First-principles data

Compound	Space group	System	lab value	Functional	Remark	Result
In3Al2P5	Cm	neutral V(P) defect (site 3 of 5), supercell size: 30 atoms	-	PBE	-	mean outward shift of the defect site's first shell of neighbours -0.096 Å; largest shift of a host atom 0.367 Å
FeCu	P4/mmm	(110) surface, 8.7 Å film	-	RPBE	doubtful: it includes the strain energy of another functional's geometry	surface energy 1.51 J/m²
2H-LiNbS2	P63/mmc	-	-	PET-OMat-S (machine-learned potential)	-	formation energy -1.32 eV per atom
iron carbide	Pnma	-	-	optB88-vdW	-	density of states within about 0.4 eV of the Fermi level 0.956 states/eV per atom; spin polarisation near the Fermi level -5.07 %; largest spin moment on one atom 1.812 μB
In2GaP2As (010)	Imm2	12.3 Å slab	-	PBEsol	-	surface energy 0.71 J/m²
reidite (ZrSiO4)	I41/a	In substituting for Zr, 25% In	-	RPBE	-	net spin moment of the cell 1 μB; largest spin moment on one atom 0.073 μB
aluminum niobate (010)	Cmmm	9.9 Å slab	-	PBE	-	calculated smallest direct gap 1.453 eV
In2TeSe	Cm	-	-	r2SCAN+D3(BJ)	-	mean spacing of the layers 8.749 Å
SrCaO2	P-6m2	-	-	HSE06+D3(BJ)	-	calculated band gap 4.65 eV
zinc-blende ZnS	F-43m	P substituting for S, 12.5% P	-	r2SCAN	-	lattice constant a 5.390 Å; mean distance from the doped site to its 4 nearest neighbours 2.305 Å; change in volume per atom 0.184 %
orthorhombic osmium diboride (100)	Pmmn	7.2 Å slab	-	PET-OMAD-S (machine-learned potential)	-	surface energy 2.72 J/m²
antifluorite lithium selenide (111)	-	17.4 Å slab	-	HSE06@PBE	-	calculated smallest direct gap 4.016 eV
Cd2STe	P3m1	-	-	PBEsol	-	lattice constant a 4.337 Å; lattice constant c 7.125 Å
PdIn2	-	thin film exposing the (010) face, film thickness ca. 7 Å, Miller indices {100} in the underlying tetragonal lattice, Sn substitution at the outermost In positions	-	r2SCAN	-	work function 4.33 eV
CsKBr2 (11-20)	P-3m1	4.7 Å slab	-	PBEsol	-	mean distance to the nearest neighbour 3.161 Å; distance between the film's outermost nuclei 2.456 Å; shortest distance between two atoms 3.092 Å
PdAu	R-3m	+1% in-plane biaxial strain, (0001)-oriented (pseudocubic {111})	-	PBEsol	-	density of states within about 0.4 eV of the Fermi level 0.669 states/eV per atom
NaFeAs	P4/nmm	-	-	TPSS	doubtful	density of states within about 0.4 eV of the Fermi level 0.611 states/eV per atom
HfZrC2 (10-10)	R-3m	4.7 Å slab	-	PBEsol	-	work function 3.89 eV
Si3C2Ge	C2	-	-	PBE	-	lattice constant a 10.73 Å; lattice constant b 4.771 Å; lattice constant c 6.796 Å; density 3.650 g/cm³; mean distance to the nearest neighbour 2.001 Å; β of the conventional cell 108.8 °
Pd4Ni2Si3 (010)	Amm2	21.2 Å slab	-	PBE	-	density of states within about 0.2 eV of the Fermi level 0.260 states/eV per atom
L12 MnNi3	Pm-3m	Co(Mn) defect, site fraction 1/8	-	PBE	-	lattice constant a 3.565 Å; mean distance from the doped site to its 12 nearest neighbours 2.491 Å; change in volume per atom -0.040 %
tantalum pentoxide (010)	Pmmn	6.5 Å slab	bulk Ta2O5 (Amm2): band gap = 4.0 eV (powder, diffuse reflectance)	HSE06@PBE	-	calculated smallest direct gap 4.811 eV
Ge2N2O	-	thin film exposing the (110) face, thickness ~9 Å, P replacing the outermost N atoms	-	HSEsol	-	calculated band gap 1.21 eV
In3NAs2 (100)	Imm2	6.0 Å slab	-	WC	-	surface energy 0.67 J/m²
TaNbC2	R-3m	neutral V(C) defect, 28-atom supercell, referenced to the pure elements	-	PBEsol	-	formation energy 0.33 eV
hcp gold (0001)	-	7.3 Å slab	Au (phase not stated): work function = 5.2 eV (high vacuum, free of Hg or oil contamination)	LDA	doubtful: the k-mesh, or the interpolation on it, may be too coarse	work function 5.61 eV
Ta2WMo2 (010)	Fmmm	4.6 Å slab	-	PBEsol	-	surface energy 2.97 J/m²
ZrSnS2Se2	P2/m	atomically thin sheet, 1L	-	LDA	-	formation energy -0.86 eV per atom
NiTi2	Fm-3m	neutral Ni(Ti) defect, Ti-rich limit, 24-atom supercell	-	AM05	doubtful: it includes the strain energy of another functional's geometry	formation energy -0.83 eV
HfZrSi2O8	I-4	neutral V(Si) defect (site 1 of 2), supercell size: 24 atoms	-	PBE	-	net spin moment of the cell 4 μB
4H-tin disulfide	-	atomically thin sheet, 3-layer	SnS2 (P-3m1): ionisation energy = 6.44 eV (single crystal, 300 K, slight surface contamination, possible band bending, XPS)	PBE+D3(BJ)	-	ionization energy 6.65 eV
TiHfCN	R3m	neutral H(i) defect, supercell size: 28 atoms	-	PW91	-	density of states within about 0.4 eV of the Fermi level 0.290 states/eV per atom